Calculated properties

tetradymite-type Sb$_{2}$SeTe$_{2}$ (space group R$\bar{3}$m, rhombohedral), (0001) biaxial strain, ε = +1.6% by PBE+D3(BJ) -> length of lattice vector a 4.259 Å, lattice constant c 28.72 Å, ρ$_{calc}$ 6.380 g/cc, mean nearest-neighbour distance 3.003 Å, shortest bond length from Te to its first coordination sphere 3.001 Å, distance from Te to its farthest first-shell neighbor 3.001 Å [measured: unstrained Sb2SeTe2 (rhombohedral tetradymite, R-3m): a = 4.178, c = 29.896 Å (300 K, hexagonal setting, powder XRD)]
TiWO$_{4}$ (space group I$\bar{4}$m2, tetragonal) by PBEsol -> length of lattice vector a 3.903 Å, lattice constant c 8.536 Å, ρ$_{calc}$ 7.551 g/cc, mean nearest-neighbour distance 1.953 Å, shortest bond length from Ti to its first coordination sphere 1.954 Å, distance from Ti to its farthest first-shell neighbor 2.091 Å
pre-perovskite lead titanate (space group I4/m, tetragonal), (001) biaxial strain, ε = +1.5% by PBE -> length of lattice vector a 12.87 Å, lattice constant c 3.770 Å, ρ$_{calc}$ 6.447 g/cc, mean nearest-neighbour distance 1.932 Å, shortest bond length from O to its first coordination sphere 1.784 Å, distance from O to its farthest first-shell neighbor 1.956 Å [measured: unstrained PbTiO3 (tetragonal, P4mm): density = 7.95 g/cm³ (single crystal, 293 K); unstrained PbTiO3 (I4/m): a = 12.385, c = 3.82 Å (293 K, diffraction)]
Cu$_{5}$AgCl$_{6}$ (space group P3m1, trigonal), under uniaxial strain of +1.5% in the [11$\bar{2}$0] direction by LDA -> length of lattice vector a 3.665 Å, ρ$_{calc}$ 4.749 g/cc, mean nearest-neighbour distance 2.257 Å, shortest bond length from Cl to its first coordination sphere 2.223 Å, distance from Cl to its farthest first-shell neighbor 2.437 Å, average transverse strain -0.607 %
Nb$_{2}$LiNaO$_{6}$ (space group R3, rhombohedral) by PBE -> length of lattice vector a 5.324 Å, lattice constant c 15.11 Å, ρ$_{calc}$ 4.185 g/cc, mean nearest-neighbour distance 1.972 Å
SnZrPb$_{2}$O$_{6}$ (space group I4mm, tetragonal) by PBEsol -> length of lattice vector a 5.818 Å, lattice constant c 8.301 Å, ρ$_{calc}$ 8.512 g/cc, mean nearest-neighbour distance 2.140 Å
Er (erbium) (space group P6$_{3}$/mmc, hexagonal) by PBEsol (remark: not the ground state) -> length of lattice vector a 3.523 Å, lattice constant c 5.706 Å, ρ$_{calc}$ 9.060 g/cc, mean nearest-neighbour distance 3.503 Å [measured: a = 3.559, c = 5.585 Å (hcp, 297 K), density = 9.07 g/cm³ (hcp)]
MoTaSe$_{2}$Te$_{2}$ (space group P3m1, trigonal), (0001) biaxial strain, ε = -1.2% by rev-vdW-DF2 -> length of lattice vector a 3.448 Å, lattice constant c 13.57 Å, ρ$_{calc}$ 8.202 g/cc, mean nearest-neighbour distance 2.633 Å, shortest bond length from Te to its first coordination sphere 2.728 Å, distance from Te to its farthest first-shell neighbor 2.788 Å